Calculated properties

Calculations on zinc-blende aluminum arsenide in F-43m (under biaxial strain of -3% in the (001) plane) with LDA yield a volume of 21.9 Å³ per atom. When unstrained AlAs (F-43m) is measured, the volume is 22.67 Å³/atom (diffraction).
With MACE-MPA-0 (machine-learned potential), we obtain for CuAl3 in P-6m2 a formation energy of -0.04 eV per atom.
With PBEsol, we obtain for MgTe in Fm-3m (started as rocksalt) a theoretical band gap of 0.43 eV. When MgTe (phase not stated) is measured, the band gap is 3.49 eV.
With rev-vdW-DF2, we obtain for AuAlH4 in Cmmm a formation energy of 0.23 eV per atom.
With r²SCAN+D3(BJ), we obtain for Zn6Bi3BrCl2 in P31m a volume of 28.8 Å³ per atom.
With GW (G0W0 from PBE), we obtain for NaNO2 in Imm2 (+1.6% uniaxial strain along [010], other dimensions held) a theoretical band gap of 6.64 eV. Experiment gives unstrained NaNO2 (Imm2) an optical gap of 3.14 eV (293 K).
Calculations on AuAg3In2 in P-6m2 (+3.6% biaxial strain in the (0001) plane, other dimensions held) with PBEsol+D3(BJ) yield a theoretical band gap of 0.00 eV.
With r2SCAN, we obtain for elpasolite K2LiScF6 in Fm-3m (P = 6 GPa) an electron effective mass of 5.93 electron masses.
With LDA, we obtain for corundum V2O3 in R-3c (remark: doubtful) a density of states within about 0.2 eV of the Fermi level of 0.522 states/eV per atom and a spin polarisation near the Fermi level of 1.80 %.
Calculations on PtCu4 in Immm (under biaxial strain of +1.6% in the (001) plane) with PBEsol yield a density of states within about 0.2 eV of the Fermi level of 0.362 states/eV per atom, an energy relative to the unstrained cell of 5.033 meV/atom and a mean in-plane stress, positive in tension of 4.091 GPa.
Calculations on TiW2CN2 in P-6m2 with PBEsol yield a resistivity times mean free path, ρλ (along c) of 106.9 10⁻¹⁶ Ω m².
Calculations on a 2D sheet of magnesium iodide with vdW-DF-cx yield a lowest optical phonon at the zone centre (negative if imaginary) of 62.50 cm⁻¹.
Calculations on ordered Ge0.2Si0.8C in I-4 (in the SnSi4C5 lattice) with GFN1-xTB (tight binding) yield a hole mass (harmonic mean over directions) of 0.699 m_e.
With PBEsol, we obtain for LiAu3 in I4/mmm a volume of 16.3 Å³ per atom. Experiment gives LiAu3 (Pm-3m) a volume of 15.68 Å³/atom (diffraction).
With PBE, we obtain for WC-type niobium nitride in P-6m2 (-2.4% biaxial (0001) strain at constant perpendicular cell length) a lowest optical phonon at the zone centre (negative if imaginary) of 542.9 cm⁻¹.
Calculations on a 2D sheet of lead(II) oxide with PET-MAD-S 1.6 (machine-learned potential) yield a mean in-plane Young's modulus of the sheet of 14.01 N/m.